DFT results

At the PBE+D3(BJ) level, the hafnium zirconium selenide Hf3ZrSe8 (space group C2/m) (biaxial ε∥ = +2%, (100) plane) shows a computed bandgap of 0.26 eV.

At the r²SCAN+rVV10 level, Ge2SbBiS5 (space group P3m1) shows a heat of formation of -0.31 eV/atom.

According to GGA-PBE, the zinc indium scandium oxide Zn4InScO7 (space group P63/mmc) has a mean atomic volume of 12.9 Å³/atom.

According to GGA-PBE, MoNi2Al (space group Fm-3m) has an electronic density of states near the Fermi level (within about 0.2 eV) of 0.805 states/eV per atom and a Fermi velocity averaged over the Fermi surface of 3.329 10⁵ m/s.

According to PBE+D3(BJ), GaAl3As3Sb (space group Cm) (sheared by +4.5% between the [001] and [010] axes) has an electron effective mass of 0.31 m0.

At the GFN1-xTB (tight binding) level, SnSi4Ge5 (space group R3m) (remark: without LO-TO splitting) shows an ω_max(Γ) of 348 cm-1.

According to PET-OMat-S (machine-learned potential), Co2RuSi6 (space group P-3m1) has a modulus of rigidity (Hill average) of 52.87 GPa, a Young's modulus (Voigt–Reuss–Hill average) of 142.2 GPa, a second-order elastic constant C11 of 211.7 GPa, a second-order elastic constant C12 of 103.5 GPa, a second-order elastic constant C13 of 131.4 GPa and a second-order elastic constant C33 of 228.3 GPa.

According to SevenNet-l3i5+D3(BJ) (machine-learned potential), the tin titanium oxide SnTi2O6 (space group C2) has a mean atomic volume of 17.5 Å³/atom.

At the HSE06@PBE level, the barium tin oxide Ba2SnO4 (space group I4/mmm) (lattice parameters set to Ba2PbO4 values) shows a computed bandgap of 3.45 eV.

According to GGA-PBE, Au2GeP2 (space group Cmcm) (lattice parameters set to Au2PbP2 values) has a lowest zone-center optical phonon frequency (negative if imaginary) of -49.93 cm-1.

In the lab, unstrained YTaO4 (P2/c) shows a volume of 12.21 Å³/atom (diffraction). According to GGA-PBEsol, M'-YTaO4 (space group P2/c) (biaxial ε∥ = +3%, (100) plane) has a mean atomic volume of 12.6 Å³/atom.

At the AM05 level, Ta2Nb2CN3 (space group P-6m2) (biaxial ε∥ = +1.6%, (0001) plane) (remark: doubtful) shows an electronic density of states near the Fermi level (within about 0.2 eV) of 0.394 states/eV per atom.

At the GGA-PBEsol level, MoPt intermetallic (space group P-6m2) (biaxial ε∥ = -3%, (0001) plane) shows a (0001) out-of-plane strain of 2.304 %.

According to GGA-PBE, ZrSi2O6 (space group C2) (remark: doubtful: it includes the strain energy of another functional's geometry) has a heat of formation of -2.87 eV/atom.

In the lab, Fe0.5Ni0.5 (alloy, Fm-3m) at ambient pressure shows a saturation moment per atom of 1.69 μB (experimental value quoted from Swartzendruber et al.). At the GGA-PBEsol level, L10 NiFe (at 5 gigapascals) shows a net spin moment of 1.55 Bohr magnetons per atom.

According to EAM (force field), Al2Cu (space group P-3m1) (+3% biaxial strain in the (11-20) plane) (remark: doubtful: it relaxed to a cell whose proportions differ from the given one's by over 8%) has a lowest zone-center optical phonon frequency (negative if imaginary) of 87.20 cm-1.